Calculated properties

With PET-OMAD-S (machine-learned potential), we obtain for tetragonal CoTa2 (I4/mcm, tetragonal) (+1.6% [001] uniaxial strain, lateral dimensions fixed) an elastic strain energy of 3.477 meV atom⁻¹ and a uniaxial stress (tension positive) of 4.593 GPa.
Calculations on triclinic Cu4P3S4 (P-1, triclinic) (under biaxial strain of -2.4% in the (001) plane, other dimensions fixed) with B1WC yield a calculated band-gap energy of 2.1 eV.
As measured, SnHgCu2Se4 (I-42m) has a volume of 24.25 Å³/atom (diffraction). Calculations on kesterite SnHgCu2Se4 with PBEsol+D3(BJ) yield a volume of 24 Å³ per atom.
With PBEsol, we obtain for monoclinic Ag2SrTe2 (C2/c, monoclinic) a calculated lowest direct band-gap energy E_dir of 1.113 eV.
With HSE06+D3, we obtain for monoclinic LuLaCl2Br4 (C2, monoclinic) a volume of 37 Å³ per atom.
Calculations on Sr3Tl (P4/mmm) with HSE06 (remark: doubtful) yield a D(E) averaged from about 0.2 eV below to about 0.2 eV above E_F of 0.546 states/eV per atom.
Calculations on monoclinic CoTeBr (P21/m, monoclinic) with LDA yield a hole effective mass (harmonic mean over directions) of 1.462 m0.
With mBEEF, we obtain for orthorhombic NiPd5Fe6 (Immm, orthorhombic) a D(E) averaged from about 0.4 eV below to about 0.4 eV above E_F of 0.649 states/eV per atom, a spin polarization around the Fermi energy of -59.28 % and a largest local spin magnetic moment μ_spin of 3.185 μ_B.